{"formula": "LaZnPO", "sg": "P4/nmm", "xc": "PBEsol", "volume [Å^3/atom]": 17.5}
{"formula": "TaMoSi₂C₄", "sg": "P3m1, no. 156", "case": "at 4 GPa", "xc": "HSE06", "volume [Å^3/atom]": 11.7}
{"formula": "CsPSSe₂", "sg": "Immm, no. 71", "xc": "B3PW91", "volume [Å^3/atom]": 37.0}
{"formula": "Ti2CuAl8", "sg": "P4/mmm", "xc": "vdW-DF3-opt2", "volume [Å^3/atom]": 15.6}
{"formula": "Li2MgSiSe4", "sg": "I-4", "xc": "r2SCAN", "volume [Å^3/atom]": 23.8}
{"formula": "Cd₃SnSe₄", "sg": "I4̄2m, no. 121", "xc": "HSEsol", "volume [Å^3/atom]": 30.1}
{"formula": "LaPdSi", "sg": "P6̄m2, no. 187", "xc": "r2SCAN", "volume [Å^3/atom]": 22.6}
{"formula": "In₃GaSe₄", "sg": "R3m, no. 160", "case": "+0.8% uniaxial strain along [11-20]", "xc": "r2SCAN+D3(BJ)", "volume [Å^3/atom]": 28.4}
{"formula": "MgHfRhGa", "sg": "F4̄3m, no. 216", "xc": "LDA", "volume [Å^3/atom]": 16.1}
{"formula": "HfIrGa₅", "sg": "P4/mmm, no. 123", "xc": "LDA", "volume [Å^3/atom]": 16.3}
{"formula": "LaTi₂NiPd", "sg": "I4mm, no. 107", "xc": "MS-B86bl", "volume [Å^3/atom]": 19.5}
{"formula": "Pd₅Sn", "sg": "C2, no. 5", "xc": "AM05", "volume [Å^3/atom]": 15.3}
{"formula": "copper aluminium disulphide (CuAlS₂)", "sg": "P4̄m2, no. 115", "expt.": "CuAlS2 (I-42d): volume 18.38 Å³/atom (diffraction)", "xc": "LDA", "volume [Å^3/atom]": 17.5}
{"formula": "TaRuNiCu", "sg": "Pmmm, no. 47", "xc": "r2SCAN", "volume [Å^3/atom]": 13.2}
{"formula": "Ti₂Pd₂LiAg", "sg": "Amm2, no. 38", "xc": "LDA", "volume [Å^3/atom]": 14.7}
{"formula": "L12 Pd₃Sn", "expt.": "volume 15.71 Å³/atom (diffraction)", "xc": "r2SCAN", "volume [Å^3/atom]": 16.1}
{"formula": "CdZn₄Se₄Te", "sg": "R3m, no. 160", "case": "+1.6% biaxial strain in the (11-20) plane", "xc": "SevenNet-l3i5 (machine-learned potential)", "volume [Å^3/atom]": 26.3}
{"formula": "beta-cadmium diphosphide", "sg": "P4₃2₁2, no. 96", "expt.": "volume 23.04 Å³/atom (diffraction)", "xc": "r2SCAN", "volume [Å^3/atom]": 23.4}
{"formula": "Al2In2NAsSb2", "sg": "Fmm2", "xc": "MACE-MPA-0 (machine-learned potential)", "remark": "doubtful: it relaxed to a cell whose proportions differ from the given one's by over 8%", "volume [Å^3/atom]": 24.6}
{"formula": "Hf₂SiGeO₈", "sg": "C222, no. 21", "xc": "r2SCAN", "volume [Å^3/atom]": 11.7}
{"formula": "bismuth selenide bromide (BiSeBr)", "sg": "P6₃mc, no. 186", "case": "+2.25% biaxial strain in the (0001) plane", "xc": "r2SCAN+D3(BJ)", "volume [Å^3/atom]": 32.5}
{"formula": "L12 Ni₃Fe", "sg": "Pm3̄m, no. 221", "case": "-1% uniaxial strain along [110]", "expt.": "unstrained Ni3Fe (Pm-3m): volume 11.14 Å³/atom (diffraction)", "xc": "LDA", "volume [Å^3/atom]": 10.2}
{"formula": "Ba₄PO", "sg": "P2/m, no. 10", "xc": "PBEsol", "volume [Å^3/atom]": 38.6}
{"formula": "In₂AlGaSe₄", "sg": "Cm, no. 8", "xc": "PET-OMat-S (machine-learned potential)", "volume [Å^3/atom]": 29.0}
{"formula": "AgIn5S4Se4", "sg": "P-42m", "xc": "PET-OMat-S (machine-learned potential)", "volume [Å^3/atom]": 28.6}
{"formula": "WPt2Cu", "sg": "P4/mmm", "case": "-0.75% biaxial strain in the (100) plane", "xc": "HISS+SOC", "volume [Å^3/atom]": 14.1}
{"formula": "InGa₅Bi₆", "sg": "P3m1, no. 156", "case": "-2% biaxial strain in the (0001) plane", "xc": "PET-OMAD-S (machine-learned potential)", "volume [Å^3/atom]": 31.9}
{"formula": "Si₃CGe₂", "sg": "I4̄m2, no. 119", "case": "-3.6% uniaxial strain along [110]", "xc": "HSE06", "volume [Å^3/atom]": 16.8}
{"formula": "Ga₄P₃As", "sg": "R3̄m, no. 166", "xc": "HSE06", "volume [Å^3/atom]": 17.3}
{"formula": "Pb₂MgN₆C₆O₆", "sg": "R3̄, no. 148", "xc": "HSE06", "volume [Å^3/atom]": 11.0}
{"formula": "Hf₂ZrN", "sg": "Cmmm, no. 65", "case": "+2.4% uniaxial strain along [010]", "xc": "r2SCAN", "volume [Å^3/atom]": 17.9}
{"formula": "scandium sesquitelluride (Sc₂Te₃)", "sg": "C2/c, no. 15", "expt.": "Sc2Te3 (Fddd): volume 29.41 Å³/atom (298 K, diffraction)", "xc": "PET-OMAD-S (machine-learned potential)", "volume [Å^3/atom]": 28.6}